Computed values

BAl₃P₃As in P3m1; mBEEF; hole mass (harmonic mean over directions): 0.365 m_e
CdPb₂SSe₂ in I4mm, (001)-plane biaxial strain: +0.8%; DFT (LDA); density of states within about 0.2 eV of the Fermi level: 0.086 states/eV per atom
Mg2Cd2SSe2Te in Amm2; DFT (r2SCAN); formation energy: -1.03 eV/atom
FeNb2S6 in Cm, +0.8% uniaxial strain along [010]; MS0; computed smallest direct gap: 1.305 eV
Ga₂Cr₅Ti in P4̄m2; DFT (PBEsol); volume: 12.3 Å³/atom
C₁₃H₁₀N₄O₅ in C2, at a pressure of 0.5 GPa; r2SCAN-L; computed smallest direct gap: 1.911 eV
Al₂Hf₂C in R3̄m; hybrid DFT (HSE06); volume: 17.8 Å³/atom
plutonium trifluoride in P6₃/m; PBEsol+SOC; largest spin moment on one atom: 4.631 μB; largest orbital moment on one atom, in size: 3.468 μB
Pd4AuCuSn4 in Pm, +1.2% uniaxial strain along [010]; hybrid DFT (HSE06); density of states within about 0.2 eV of the Fermi level: 0.260 states/eV per atom; energy relative to the unstrained cell: 0.883 meV/atom; uniaxial stress, positive in tension: 1.279 GPa
V₂MgP₂O₁₀ in C2/m, +2% [010] uniaxial strain; rev-vdW-DF2+U; largest spin moment on one atom: 1.034 μB
Zr₈SiC₃ in R3̄m; MS2; density of states within about 0.4 eV of the Fermi level: 0.520 states/eV per atom
Lu2Sc6SbAs7 in Imm2, -1% uniaxial strain along [010]; SG4; computed band gap: 0.00 eV
ordered Hf₀.₅Ti₀.₅S₀.₅Se₁.₅ in Pm, under +1.5% shear between [010] and [100]; vdW-DF-C09; density of states within about 0.2 eV of the Fermi level: 0.124 states/eV per atom
BeCa₃N₂O in P4/mmm; DFT (PBEsol); volume: 14.0 Å³/atom
PtGeTe in Pca21; mBJ; computed smallest direct gap: 0.666 eV
ScK₃F₆ in I4/m; DFT (PBEsol); volume: 17.2 Å³/atom
Sr₄PBr₅ in C2/m; DFT (r2SCAN); transverse speed of sound in a polycrystal: 1.769 km/s; elastic Debye temperature: 177.2 K
sulfur in I4/mmm, at a pressure of 2 GPa; HSE06+D3(BJ); volume: 19.8 Å³/atom; vs lab value: S (Fddd) at ambient pressure: volume 25.76 Å³/atom (298 K, diffraction)
C₁₈H₁₄O₂S₂ in P1̄; r2SCAN+D3(BJ)-ATM; volume: 10.3 Å³/atom; vs lab value: volume 10.94 Å³/atom (293 K, diffraction)
AuPtCa₂ in Amm2, +1.2% [100] uniaxial strain; WC; density of states within about 0.2 eV of the Fermi level: 0.351 states/eV per atom; mean Fermi velocity: 6.775 10⁵ m/s
BaTeCl in C2/m; DFT (LDA); computed band gap: 1.41 eV
Au₃AgPt₂Cr₂ in Fmmm; DFT (PBEsol); bulk modulus: 182 GPa
SnFe₇ in I4/mmm; MN15-L; net magnetic moment: 2.36 μB/atom
C₈H₂F₄S₄ in C2/m, at a pressure of 4.5 GPa; r2SCAN+D3(BJ); mean electron effective mass: 1.84 m_e
Sr2Rh2Pd in Immm; DFT (r2SCAN); formation energy: -0.36 eV/atom
ordered Mg₀.₄Zn₀.₆S in Imm2; GW (G0W0@r2SCAN); computed smallest direct gap: 4.029 eV
NaCl-type terbium monotelluride, (110)-plane biaxial strain: +2%; DFT (PBEsol); mean in-plane stress, positive in tension: 1.765 GPa
V₂Ti₂CN₃ in Cmmm; PBEsol+DMFT; largest lasting moment of a d shell in the paramagnet: 0.396 μB; largest instantaneous moment of a d shell: 1.800 μB; mass enhancement of the quasiparticles: 1.460
SnLa₂MgO₆ in R3̄; hybrid DFT (HSE06); computed band gap: 5.97 eV
AgCNSe in Pnnm, (010)-plane biaxial strain: +1.2%; HSE12; computed smallest direct gap: 3.454 eV
ordered Hf₀.₅Ti₀.₅Pt₅ in C2/m; SevenNet-l3i5 (machine-learned potential); shear modulus (Hill average): 64.54 GPa; Young's modulus (Hill average): 177.0 GPa; Poisson's ratio (Hill average): 0.371; longitudinal speed of sound in a polycrystal: 4.067 km/s; transverse speed of sound in a polycrystal: 1.842 km/s; elastic Debye temperature: 246.2 K
TiAu4 in Pnma; hybrid DFT (HSE06); volume: 16.9 Å³/atom